Computed values

Calculations on the RbTlO (100) surface (space group P4/nmm) (7.6 Å thick) with HSE06@PBE yield a theoretical Eg^dir of 2.097 eV.
Calculations on a (110)-oriented surface of GaP (gallium phosphide) (3.8 Å thick) with HSE06 yield a theoretical Eg^dir of 2.838 eV. Measurements on bulk GaP (F-43m) find a smallest direct gap of 2.78 eV (E0 end point of the alloy series).
Calculations on a (110)-oriented surface of K2Se3 (potassium triselenide) (space group Cmc2_1) (12.0 Å thick) with HSE06@PBE yield a theoretical Eg^dir of 1.730 eV.
Calculations on a two-dimensional crystal of In2SeS (space group P6_3mc) (N = 2 layers) with HSE06@PBE yield a theoretical Eg^dir of 1.892 eV.
Calculations on GaAs (gallium arsenide) with HSE06@PBE yield a theoretical Eg^dir of 0.774 eV. In experiments on it, the band gap is 1.42 eV (300 K, bulk).
With HSE06, we obtain for the CdHgTe2 (110) surface (space group Pmc2_1) (8.0 Å thick) a theoretical Eg^dir of 1.685 eV.
With LDA, we obtain for a two-dimensional crystal of WMoS2Se2 (space group Pm) (N = 3 layers) a theoretical Eg^dir of 1.351 eV. As measured, WMoS2Se2 (alloy, P63/mmc) has an optical gap of 1.74 eV (nanostructure, UV-Vis absorbance).
With PBE, we obtain for the Pb2SSe (110) surface (space group P4/mmm) (9.0 Å thick) a theoretical Eg^dir of 0.694 eV. In experiments on bulk PbS0.5Se0.5 (alloy, Fm-3m), the band gap is 0.33 eV (300 K).
With PBEsol, we obtain for the (11-20) surface of GaBP2 (space group P3m1) (5.2 Å film) (remark: doubtful: the gap is so narrow that the bands may be crossed or inverted) a theoretical Eg^dir of 0.337 eV.
With HSE06@PBE, we obtain for the (110) surface of HfNF (space group F-43m) (5.4 Å film) a theoretical Eg^dir of 4.112 eV.
Calculations on BaSr4O5 (space group Immm) with PBEsol yield a theoretical Eg^dir of 2.445 eV.
With HSEsol, we obtain for the (100) surface of NaZnP (space group P4/nmm) (12.0 Å film) a theoretical Eg^dir of 1.468 eV.